Computed values

compound & symmetry & case & theory & remark & result & experiment \\
\hline
Be1 Cu1 Ga1 Se3 & Cm & aluminum-on-beryllium substitution (AlBe) & DD-RSH-CAM & further charges may be stable & (+1/-1) level relative to the valence band maximum 2.31 eV; (+1/-1) level's depth below the conduction band minimum 0.03 eV & - \\
C49 hafnium disilicide & - & isolated Se solute atom & r²SCAN & it replaces Si & ΔH$_{sol}$ at saturation 2.35 eV; volume change of the host lattice 6.8 Å³ per solute atom & - \\
Ba6 Bi2 O18 Te3 & Immm & (011)-oriented surface, top layer Ba, then O and 2 O, from the bulk band edges & HSE & - & ionization potential 4.27 eV & - \\
Cd1 Ga1 Sb1 Se1 & R3m & - & r2SCAN+rVV10 with HSE06 band edges & - & Fermi-level limit for hole doping measured upward from the top of the valence band -0.32 eV; n-type pinning energy below the conduction band minimum -0.28 eV & - \\
As2 Rb2 Si1 & Ibam & (130)-oriented surface, top layer Rb, then As and As, from the bulk band edges & r2SCAN+rVV10 & - & ionization potential 2.02 eV & - \\
CuPt-ordered InGaP$_2$ & - & (01-18)-oriented surface, top layer P, then InGaP and, on the other side, top layer InGaP, then P & r²SCAN & - & average surface energy of the two slab faces 0.74 J/m^2; half the trace of the mean surface stress tensor (tensile positive) 0.5 N/m & - \\
Ti2Pd2AlSb & I-42d & C on Sb's site, in the growth that favours it most & r2SCAN with HSE06 band edges & - & defect formation energy ΔH$_D$,q (q = -1, E$_F$ = E$_V$) 6.76 eV & - \\
NaZnPO$_4$ (sodium zinc orthophosphate) & P2$_1$/c & sodium-on-zinc antisite (NaZn) & r2SCAN with HSE06 band edges & further charges may be stable & zero-phonon line energy E$_{ZPL}$ for capture of an electron by the defect with charge 0 3.94 eV; relaxation energy E$_{rel}$ (electron capture, initial charge 0) 1.34 eV; mean phonon energy E$_{ph}$ for capture of an electron by the 0 charge state 81 meV; Huang–Rhys factor (lower bound) for electron capture in the 0 charge state 16.6; configuration-coordinate crossing-point barrier for electron capture by the 0 charge state 1.27 eV; PL band maximum ħω_max for radiative capture of a CBM electron in charge state 0 2.60 eV & - \\
Bi$_2$(SeO$_3$)$_3$ (bismuth(III) selenite) & P2$_1$/c & oxygen vacancy (VO), 4e site at (0.06, 0.05, 0.43), most favorable growth conditions for the defect & r2SCAN with HSE06 band edges & further charges may be stable & defect formation energy E^f for a mid-gap Fermi level 1.07 eV & - \\
Cd1 Cu2 Ge1 Se3 Te1 & Cm & (110)-oriented surface, top layer a half layer of Cd, then Te, from the bulk band edges & HSE & - & CBM depth below vacuum 4.22 eV & - \\
gamma-gallium monoselenide & R3m & chlorine-on-selenium substitution (ClSe), Wyck. 3a, frac. coords. 0 0 0.48 & HSE & - & (+1/-1) level relative to the valence band maximum 1.25 eV; (+1/-1) level's depth below the conduction band minimum 0.58 eV & - \\
lanthanum zirconium oxide pyrochlore & - & - & r²SCAN & - & average volume per atom 14.4 Å^3/atom & volume 14.26 Å³/atom (diffraction) \\
CaBi2F12 & P-1 & - & HSE & - & calculated monolayer band gap 5.36 eV & - \\
stannite-type copper cobalt tin selenide & - & (001)-oriented surface, top layer a half layer of Cu, then 2 Se & r²SCAN & - & E$_{surf}$ 0.36 J/m^2 & - \\
N12 O1 P6 Zn4 & I-43m & native oxygen interstitial (O$_\text{i}$) & r2SCAN with HSE06 band edges & - & (0/-1) level relative to the valence band maximum 2.82 eV; (0/-1) level's depth below the conduction band minimum 1.81 eV; (-1/-2) level relative to the valence band maximum 3.12 eV; (-1/-2) level's depth below the conduction band minimum 1.52 eV & - \\
B3 Ru7 & P6$_3$mc & (0001)-oriented surface, top layer 3 B, then 3 Ru & r²SCAN & - & workfunction 5.11 eV & - \\
O5 S1 Sb1 & P-1 & (001)-oriented surface, top layer a half layer of Sb, then O, from the bulk band edges & HSE & - & ionization potential 7.41 eV & - \\
Ca2 O8 Zr3 & C2/m & calcium-on-zirconium antisite (CaZr), Wyck. 2a, frac. coords. 0 0 0 & r2SCAN with HSE06 band edges & further charges may be stable & emission bandwidth at 300 K for electron capture by a center of charge -1 0.69 eV & - \\
elemental silicon-I & - & substitutional indium atom neighboring a substitutional indium atom (InSi–InSi) & HSE & - & E$_{bind}$ for p-type limit, E$_F$ = E$_v$ (positive means attraction) 1.07 eV; E$_{bind}$ for E$_F$ = E$_v$ + E$_g$/2 (positive means attraction) 0.20 eV; E$_{bind}$ for n-type limit, E$_F$ = E$_c$ (positive means attraction) -0.60 eV; E$_{bind}$ for neutral pair from neutral constituents (positive means attraction) 1.07 eV & - \\
Ba3Nb5O15 & P4/mbm & Ba and Nb on each other's sites, charge: 0 & r²SCAN & - & E$_f$ (close antisite pair) 5.05 eV & - \\
SrAl$_2$S$_4$ (strontium thioaluminate) & Cccm & (011)-oriented surface, top layer 2 S, then Al, from the bulk band edges & HSE & - & ionization potential 7.35 eV & - \\
Cd1 Ge2 P4 Zn1 & I-4 & germanium-on-zinc antisite (GeZn) & r2SCAN with HSE06 band edges & - & zero-phonon line energy E$_{ZPL}$ for capture of an electron by the defect with charge +2 0.95 eV; relaxation energy E$_{rel}$ (electron capture, initial charge +2) 0.21 eV; mean phonon energy E$_{ph}$ for capture of an electron by the +2 charge state 28 meV; Huang–Rhys factor (lower bound) for electron capture in the +2 charge state 7.7; configuration-coordinate crossing-point barrier for electron capture by the +2 charge state 0.64 eV; PL band maximum ħω_max for radiative capture of a CBM electron in charge state +2 0.74 eV & - \\
PtS & P42/m & interstitial Pt, in the growth that favours it most & r2SCAN with HSE06 band edges & further charges may be stable & defect formation energy ΔH$_D$,q (q = +3, E$_F$ = E$_V$) 2.14 eV; defect formation energy ΔH$_D$,q (q = +2, E$_F$ = E$_V$) 1.68 eV; defect formation energy ΔH$_D$,q (q = +1, E$_F$ = E$_V$) 2.15 eV; defect formation energy ΔH$_D$,q (q = 0, E$_F$ = E$_V$) 3.17 eV & - \\
witherite (barium carbonate) & - & (101)-oriented surface, top layer 2 O, then BaC & r²SCAN & - & perpendicular relaxation of the outermost oxygen atoms away from the slab's central plane -0.14 angstrom & - \\
(Gd$_x$Y$_{1-x}$)$_2$WO$_6$ (x = 0.375) & P2$_1$2$_1$2$_1$ & configurationally random alloy & HSE & - & calculated E$_g$ 4.97 eV & - \\
Ba5 Bi2 O10 & Cc & (010)-oriented surface, top layer Ba$_2$O$_2$, then O, from the bulk band edges & HSE & - & CBM depth below vacuum 2.10 eV & - \\
beta-ruthenium tetraphosphide & P-1 & self-trapped hole polaron & r²SCAN & no self-trapped carrier was found & self-trapping energy 0.00 eV & - \\
InIrSe3 & R-3 & (0001) surface, ending in half a plane of In over 3 Se, from the bulk band edges & r2SCAN+rVV10 & - & CBM depth below vacuum 4.70 eV & - \\
4H-carborundum & - & nitrogen-on-carbon substitution neighboring an arsenic-on-silicon substitution (NC–AsSi) & r²SCAN & - & energy of the lowest-lying structure found with net charge +2 and pair distance 3.61 Å, referenced to the closest pair -0.66 eV & - \\
InWO4 & Cmmm & neutral O vacancy, site 4i at 0 0.32 0, O-rich & r2SCAN+U & - & total magnetic moment change ΔM 0.0 μB & - \\
PdSe$_{1-x}$S$_x$ (x = 0.25) & P4$_2$/m & configurationally random alloy & r²SCAN & - & average Pd–Se nearest-neighbor distance 2.46 angstrom; average Pd–S nearest-neighbor distance 2.37 angstrom & - \\
double perovskite Ba$_2$TmNbO$_6$ & - & (100)-oriented surface, top layer TmNbO$_4$, then O, from the bulk band edges & HSE & 4f levels left out & CBM depth below vacuum 1.85 eV & - \\